Calculated properties

hexagonal magnesium carbodiimide (No. 194), (11-20) facet, film 6.5 angstroms in thickness by DFT-HSE06 => E_vac − E_CBM 1.7 eV
orthorhombic Sc2LiAgHf2Se8 (No. 44) by DFT-HSE06 => average distance d_avg from Ag to the 4 nearest atoms 2.601 Å
MgTiAu4 (P4/mmm) by PET-OMAD-S (machine-learned potential) => isotropic shear modulus μ (Hill approximation) 31.69 GPa, E_VRH 88.18 GPa, elastic tensor component C11 143.5 GPa, elastic tensor component C12 139.0 GPa, elastic tensor component C13 111.3 GPa, elastic tensor component C33 215.3 GPa
hexagonal Nb4Cr3 (No. 191) by PET-OMat-S (machine-learned potential) => V/N 16 Å3/atom
monoclinic H2MnSeO5 (No. 15), manganese-site copper, 1 of 4 replaced by DFT-r2SCAN (remark: not the ground state) => total spin moment per cell 16 μ_B, highest spin magnetic moment among all atomic sites 4.364 μ_B
monoclinic CdAl4As2P2S (No. 6) by DFT-r2SCAN => harmonic average of the effective mass of holes over crystal directions 0.382 m₀, 50th-percentile optical transition energy 5.196 eV, ΔH_mix relative to CdAl4P4S (R3m) and CdAl4As4S (R3m) 4.568 meV atom⁻¹
monoclinic CuZnF5 (No. 15), neutral vacancy on the fluorine sublattice (site 1 of 3), 28-site supercell by WC (remark: not the ground state; doubtful: the moment doesn't fit the electron count, so bands are partly filled on this k-mesh) => total spin moment per cell 4.897 μ_B, highest spin magnetic moment among all atomic sites 0.987 μ_B
trigonal BaSbAs (No. 156), (11-20) facet, film 12.0 angstroms in thickness by rev-vdW-DF2 => theoretical Eg 0.0 eV
rhombohedral Mn2Cr3FeO8 (No. 166), neutral iron antisite on the manganese site, 28-site supercell by MS0 (remark: doubtful: the moment doesn't fit the electron count, so bands are partly filled on this k-mesh) => total spin moment per cell 8.353 μ_B, highest spin magnetic moment among all atomic sites 4.365 μ_B
orthorhombic La5CoAu2 (No. 55) by DFT-r2SCAN => V/N 29 Å3/atom
orthorhombic YbNiGa (No. 62), (001) facet, film 11.0 angstroms in thickness by DFT-r2SCAN (remark: doubtful) => DOS within ~0.2 eV of EF 1.860 states/eV per atom
VSe2 (P-6m2), sheet, 1 layer by r²SCAN+D3(BJ) => mean distance to the closest neighbouring atom 2.490 Å, height difference Δz between the highest and lowest atoms 3.167 Å, lattice constant a 3.330 Å
tetragonal Fe4Al3 (No. 139), (101) facet, film 8.7 angstroms in thickness by PBEsol+DMFT => maximum dynamically screened moment of a d shell in the paramagnetic state 2.604 μ_B, largest instantaneous d-shell moment m_inst 2.764 μ_B
triclinic AgCN4H4 (No. 2), neutral vacancy on the hydrogen sublattice (site 3 of 4), 40-site supercell by DFT (LDA) (remark: doubtful) => theoretical maximum gap around the Fermi energy 0.923 eV
orthorhombic Al2MnWO8 (No. 65), (010) facet, film 9.7 angstroms in thickness by r²SCAN+rVV10 => theoretical Eg 0.9 eV
orthorhombic Zr2Ru3NiSi3 (No. 38) by WC => theoretical Eg 0.0 eV
tetragonal Nb2Pt9Au (No. 123), neutral vacancy on the platinum sublattice (site 4 of 4), 24 atoms per supercell, pure elements as reference by r²SCAN+SOC (remark: doubtful: it includes the strain energy of another functional's geometry) => energy of formation 1.4 eV
monoclinic Mg2Cd5ZnS8 (No. 8), neutral zinc antisite on the cadmium site (site 1 of 5), 32 atoms per supercell, pure elements as reference by PET-MAD-S 1.6 (machine-learned potential) => energy of formation -0.3 eV
monoclinic ZrNbNO3 (No. 4), (100) facet, film 5.0 angstroms in thickness by OFR2 => E_vac − E_CBM 4.3 eV
cubic Na3NbSe4 (No. 217) by TASK => electron band mass 1.10 m₀
U2O2Te (I4/mmm) by DFT-r2SCAN (remark: doubtful: it includes the strain energy of another functional's geometry) => E_form -2.6 eV per atom
monoclinic Hf2Zr5NbN8 (No. 10), neutral niobium antisite on the zirconium site (site 2 of 2), 32 atoms per supercell, pure elements as reference by DFT-HSE06 (remark: doubtful: it includes the strain energy of another functional's geometry) => energy of formation 1.7 eV
monoclinic CdHgZn2Se4 (No. 6) by DFT-PBEsol => aggregate shear-wave velocity VS 1.808 km s⁻¹, ΘD (elastic) 206.0 K
tetragonal Zr4NiGa (No. 97), (100) facet, film 13.3 angstroms in thickness by DFT-r2SCAN => electron work function 3.0 eV
orthorhombic GaAl2P2Sb (No. 44) by B1WC => theoretical maximum gap around the Fermi energy 1.524 eV, theoretical energy gap between occupied and unoccupied states 1.524 eV
GdCu (Pm-3m), (110) surface, 7.3 Å film by DFT-PBEsol => net spin moment 3.6 μB per atom
trigonal dititanium trisulfide (No. 163), neutral vacancy on the titanium sublattice (site 3 of 3), 40-atom cell, Ti-rich growth conditions by DFT-r2SCAN => energy of formation 3.7 eV
orthorhombic ordered AlAs0.5Sb0.5 (No. 43) by DFT-HSE06 (remark: doubtful) => electron band mass 0.32 m₀
MoN (Pm-3m), neutral B interstitial, 24-atom cell by DFT-r2SCAN => maximum displacement of a host atom from its unrelaxed position 0.243 Å
orthorhombic La2Pd2ZnSn (No. 26) by DFT-PBEsol => E_form -0.8 eV per atom
ScNbO4 (Pnc2), Sb substituting for Nb, 1 in 8 by SCAN+rVV10 => theoretical maximum gap around the Fermi energy 3.674 eV, theoretical energy gap between occupied and unoccupied states 3.674 eV [experimental value: undoped ScNbO4 (monoclinic wolframite-type, P2/c): band gap 4.8 eV (powder, UV-vis diffuse reflectance)]
hexagonal Cr5Ge3C (No. 193) by DFT-r2SCAN => DOS within ~0.4 eV of EF 0.647 states/eV per atom, spin polarization near the Fermi level 21.22 %, highest spin magnetic moment among all atomic sites 2.255 μ_B